Computed values

We ran SevenNet-0 (machine-learned potential) on Ge₅Si₂C (P3m1) (uniaxially strained by +0.75% along [112̄0]) and found that its cell volume per atom is 19.5 Å³/atom.
Measurements on unstrained ZnS (4-layer polytype, P63mc) find a volume of 19.81 Å³/atom (diffraction). When 4H-ZnS (uniaxially strained by -1.2% along [112̄0]) is calculated with PET-OMat-S (machine-learned potential), the cell volume per atom is 20.1 Å³/atom.
We ran r²SCAN on NbZrCN (R3m) and found that its cell volume per atom is 11.7 Å³/atom.
When CuAuC₈N₆ (Cm) is calculated with HSE06+D3, the cell volume per atom is 15.4 Å³/atom.
When ordered Sn₀.₂₅Ge₀.₇₅ (P4̄m2) (ε_biax = +1% in the (001) plane) is calculated with PET-OMAD-S (machine-learned potential), the cell volume per atom is 25.9 Å³/atom.
When Rb₂AgRhH₆ (P3̄m1) is calculated with HSE, the cell volume per atom is 16.8 Å³/atom.
We ran MACE-MPA-0 (machine-learned potential) on Al₆N₂PAs₃ (P3m1) and found that its cell volume per atom is 18.2 Å³/atom.
When VPd2Pt (P4/mmm) is calculated with MS-B86bl, the cell volume per atom is 14.4 Å³/atom.
When Rb₄NbO₄ (C2/m) is calculated with GGA-PBEsol, the cell volume per atom is 22.9 Å³/atom.
We ran r²SCAN on CaMg₂Au₂ (I4/mmm) and found that its cell volume per atom is 22.2 Å³/atom.
We ran r²SCAN on Ru₂CuAl₃ (Cmmm) (under 2.5 GPa) and found that its cell volume per atom is 12.9 Å³/atom.
In the lab, VRh (P4/mmm) shows a volume of 13.58 Å³/atom (diffraction). We ran PET-OMAD-S (machine-learned potential) on VRh (Cmmm) and found that its cell volume per atom is 13.1 Å³/atom.
We ran r²SCAN on ordered FrAu₃Se₁.₅S₀.₅ (Cm) and found that its cell volume per atom is 32.0 Å³/atom.
When MgPd2Zn3 (P6/mmm) is calculated with HISS, the cell volume per atom is 16.3 Å³/atom.
When Sn₆Se₅Te (C2/m) is calculated with BLYP, the cell volume per atom is 31.3 Å³/atom.
We ran r2SCAN+rVV10 on AuCoP (P4/nmm) and found that its cell volume per atom is 13.8 Å³/atom.
We ran GGA-PBEsol on Ta₃Ti₂ (I4/mmm) and found that its cell volume per atom is 17.1 Å³/atom.
We ran PET-MAD-S 1.6 (machine-learned potential) on ordered ZnS₀.₅Te₀.₅ (P3m1) and found that its cell volume per atom is 23.9 Å³/atom.
When Nb5Mo (Cmmm) is calculated with r²SCAN, the cell volume per atom is 17.6 Å³/atom.
When Rb₄HCl₂Br (P2/m) (uniaxially strained by +0.5% along [100]) is calculated with r²SCAN, the cell volume per atom is 36.2 Å³/atom.
When Mg3HgO4 (P-6m2) is calculated with revTPSS, the cell volume per atom is 13.2 Å³/atom.
We ran GGA-PBEsol on Hf3ScTi4Sb4 (I4mm) and found that its cell volume per atom is 19.7 Å³/atom.
When Zr₃Se₄Te₂ (P3̄m1) is calculated with r2SCAN+rVV10, the cell volume per atom is 27.4 Å³/atom.
When ordered AlTe₀.₂₅Se₀.₂₅S₀.₅ (R3m) (under 1 GPa) is calculated with rVV10, the cell volume per atom is 24.7 Å³/atom.
We ran MACE-MPA-0 (machine-learned potential) on CaCo₂SiSb (I4mm) (ε_biax = +2.4% in the (001) plane) and found that its cell volume per atom is 17.4 Å³/atom.
Experiment gives unstrained ZnGeP2 (I-42d) a volume of 20.05 Å³/atom (diffraction). When ZnGeP₂ (P4̄m2) (ε_biax = +3% in the (001) plane) is calculated with PET-MAD-S 1.6 (machine-learned potential), the cell volume per atom is 20.6 Å³/atom.
When NaMgAsO₄ (I4̄) is calculated with WC, the cell volume per atom is 15.4 Å³/atom.
When Ba2MgSi (Amm2) is calculated with GGA-PBEsol, the cell volume per atom is 35.5 Å³/atom.
When BaRhAsO₆ (P312) is calculated with HISS, the cell volume per atom is 13.9 Å³/atom.
We ran GFN1-xTB (tight binding) on GaAl2BP4 (P3m1) and found that its cell volume per atom is 19.4 Å³/atom.
When Mo₄Cu (P1̄) is calculated with r²SCAN, the cell volume per atom is 15.0 Å³/atom.
When ZrSn2S3Se3 (P3m1) (+1% biaxial strain in the (0001) plane) is calculated with rVV10, the cell volume per atom is 25.5 Å³/atom.